DFT results

We ran HSE12s on Nb2V3Al in R-3m (+2.4% biaxial strain in the (11-20) plane) and found that its density of states N(E) averaged over approximately E$_F$ ± 0.2 eV is 0.808 states/eV per atom, its strain-induced change in total energy is 11.56 meV atom⁻¹ and its average of the two in-plane principal stresses (tension taken as positive) is 4.900 GPa.
When Ti$_5$In$_3$ in Cmmm is calculated with PET-OMat-S (machine-learned potential), the atomic volume is 18.8 A^3/atom.
We ran LDA+SOC on MgAg2GeS4 in P-42m (on the lattice of MgAg2SnS4) and found that its calculated bandgap is 0.46 eV.
We ran PET-MAD-S 1.6 (machine-learned potential) on BaAuSn in P63/mmc (+0.75% biaxial strain in the (11-20) plane) (remark: without LO-TO splitting) and found that its maximum zone-center phonon frequency (no LO-TO splitting) is 142 1/cm.
When AlNbO$_4$ in F-43m is calculated with MACE-MPA-0 (machine-learned potential), the bulk modulus K is 81 GPa.
When ordered Hf$_3$Te$_{0.5}$Se$_{1.5}$ in Amm2 (+1% (001) biaxial strain) is calculated with rVV10, the minimum optical phonon frequency ω$_{min}$ at the Γ point (imaginary modes negative) is 63.46 1/cm.
When SrCaPt$_3$Zn in R3m is calculated with DFT-HSE06, the density of states N(E) averaged over approximately E$_F$ ± 0.4 eV is 0.268 states/eV per atom, the maximum zone-centre vibrational frequency of the computational cell is 217.5 1/cm and the ΔH$_{mix}$ relative to Ca$_2$Pt$_3$Zn (R-3m) and Sr$_2$Pt$_3$Zn (R-3m) is 6.711 meV atom⁻¹.
We ran DFT-PBEsol on Ti$_2$Ru in I4/mmm and found that its in-plane ρ$_0$ × λ (⊥ c) is 6.839 10⁻¹⁶ Ω m² and its ρλ figure of merit for c-axis transport is 17.89 10⁻¹⁶ Ω m².
We ran PET-OMat-S (machine-learned potential) on CaLaCuGa in F-43m and found that its atomic volume is 24.8 A^3/atom.
We ran N12 on PtMnTe$_4$ in P2/m (remark: not the ground state) and found that its density of states N(E) averaged over approximately E$_F$ ± 0.2 eV is 0.620 states/eV per atom, its spin polarisation near the Fermi level is -20.74 % and its largest local magnetic moment (spin contribution) is 2.985 Bohr magnetons.
When Ra$_2$SrBr$_6$ in P-62m is calculated with DFT-r2SCAN, the atomic volume is 34.2 A^3/atom.
When ZrAuCl$_6$ in P-1 is calculated with rVV10, the atomic volume is 25.3 A^3/atom.
When ZrRh2Ga in Immm is calculated with DFT-r2SCAN, the density of states N(E) averaged over approximately E$_F$ ± 0.4 eV is 0.297 states/eV per atom and the maximum zone-centre vibrational frequency of the computational cell is 225.5 1/cm.
When InMg in P4/mmm is calculated with DFT-PBEsol, the minimum optical phonon frequency ω$_{min}$ at the Γ point (imaginary modes negative) is 138.1 1/cm.
When PbCd$_2$ZnSe$_4$ in Pm is calculated with DFT-PBEsol, the transverse acoustic velocity v$_T$ in polycrystalline form is 1.253 km s⁻¹ and the θ$_D$^el is 139.1 K.
When tetragonal LaVO4 in I41/amd (at 3 GPa) is calculated with DFT-HSE06, the calculated bandgap is 4.65 eV. Experimentally, LaVO4 (P21/c) has an optical gap of 3.4 eV (roughly, from a Tauc plot that assumes an indirect gap, at room temperature, by diffuse reflectance, on a polycrystal).